Simulation summary

Task: estimate the PBE+D4 result for zinc-blende BP [F-43m] (at 2 GPa).
Answer: mean atomic volume 11.3 Å3/atom
Experimentally, BP (F-43m) at ambient pressure has a volume of 11.68 Å³/atom (diffraction).

Q: What does SCAN give for CsKH2F4 [I422]?
A: The theoretical energy gap is 7.23 eV.

Q: What does GGA-PBEsol give for orthorhombic ordered Nb0.5Ta0.5Mo [Cmmm, #65]?
A: The mean atomic volume is 16.3 Å3/atom.

Task: estimate the GW (G0W0@PBE) result for trigonal ordered Ga0.25Al0.75N [P3m1, #156].
Answer: theoretical energy gap 4.84 eV
When Ga0.25Al0.75N (alloy, P63mc) is measured, the band gap is 5.2 eV (film, doped, 295 K, photoluminescence).